Hf9Mo4B (P63/mmc) | r2SCAN+rVV10 | density 12.53 g/cm³ | energy above competing phases -5 meV/atom | cohesive energy 6.66 eV/atom | states at Fermi level 0.57 per eV per atom
Be2TeSe (I-42d) | HSE06 | lattice thermal conductivity along a at 300 K by the Boltzmann equation in HSE06 46.13 W/(m K) | lattice thermal conductivity along b at 300 K by the Boltzmann equation in HSE06 46.13 W/(m K) | lattice thermal conductivity along c at 300 K by the Boltzmann equation in HSE06 46.78 W/(m K) | free path beyond which half of the heat is carried at 300 K by the Boltzmann equation in HSE06 178.4 nm | mean lattice thermal conductivity with one isotope of each element at 300 K by the Boltzmann equation in HSE06 75.84 W/(m K) | share of the heat-carrying phonons' scattering that is by four-phonon collisions at 300 K by the Boltzmann equation in HSE06 6.0 %
HgSiN<sub>2</sub>(110) surface (Pna2<sub>1</sub>, orthorhombic) | r2SCAN | ionization potential 5.39 eV
BaIn2Ge2 (P-3m1), wavelength: 555, thickness: 200 | PBEsol | least plasma energy over polarisations 1.45 eV | ratio of the second-greatest to the greatest of the three principal plasma energies 1 | reflectance at 555 nm 56 % | plasmonic quality −ε1/ε2 at 555 nm 0.00 | lightness L* 79 | redness a* -4
SrPbTi<sub>2</sub>O<sub>6</sub> (P4/mmm, tetragonal) | G0W0 from r2SCAN (with r2SCAN's spin-orbit coupling added) | calculated least direct gap by G0W0 with spin-orbit coupling 3.07 eV | calculated excess of the least direct gap over the band gap by G0W0 with spin-orbit coupling 0.09 eV
kesterite Ag<sub>2</sub>ZnSnTe<sub>4</sub> | r2SCAN's bands fitted to HSE06's (with spin-orbit coupling) | band gap of the bands used, in HSE06 with spin-orbit coupling 0.71 eV
Ca2SnO4 (Pbam) | DD-r2SCANH with spin-orbit coupling | calculated band gap 5.74 eV [measured: band gap = 5.05 eV]
X2 phase Y<sub>2</sub>SiO<sub>5</sub> | r2SCAN | volume 13.4 Å³ per atom [measured: volume = 13.32 Å³/atom (diffraction)]
LiAlSe₂ (I4̄2d, tetragonal) | r2SCAN | shear modulus 20 GPa | Young's modulus 51 GPa
ordered Mg<sub>0.25</sub>Zn<sub>0.75</sub>Se (I-42m, tetragonal) | r2SCAN+rVV10 | lattice thermal conductivity along a at 300 K by the Boltzmann equation in r2SCAN 13.09 W/(m K) | lattice thermal conductivity along b at 300 K by the Boltzmann equation in r2SCAN 13.09 W/(m K) | lattice thermal conductivity along c at 300 K by the Boltzmann equation in r2SCAN 13.00 W/(m K) | free path beyond which half of the heat is carried at 300 K by the Boltzmann equation in r2SCAN 178.2 nm | mean lattice thermal conductivity with one isotope of each element at 300 K by the Boltzmann equation in r2SCAN 13.59 W/(m K) | share of the heat-carrying phonons' scattering that is by four-phonon collisions at 300 K by the Boltzmann equation in r2SCAN 15.5 %
BaZnSn (P6<sub>3</sub>/mmc, hexagonal) | r2SCAN | volume 31.7 Å³ per atom [measured: volume = 31.37 Å³/atom (diffraction)]
CuZnW2O8 (P-1) | r2SCAN (remark: without LO-TO splitting) | top optical phonon 905 cm⁻¹